Crystal  Symmetry  Method  Result  expt.
Na₃MgNbO₅  P1  DFT (r2SCAN)  ρ 3.76 g/cm³; energy above the convex hull of competing phases 95 meV/atom; E_coh 5.01 eV/atom  -
LuAsO4  I41/amd  hybrid DFT (HSE06)  average volume per atom 12.7 Å3/atom  volume 12.53 Å³/atom (diffraction)
AlB2-type CaSi2  P6/mmm  DFT (r2SCAN)  average volume per atom 20.4 Å3/atom  CaSi2 (P-3m1): volume 22.25 Å³/atom (diffraction)
Rb₃MnF₇  P4/mbm  r2SCAN+U  rigidity modulus 14 GPa; Young modulus 36 GPa  -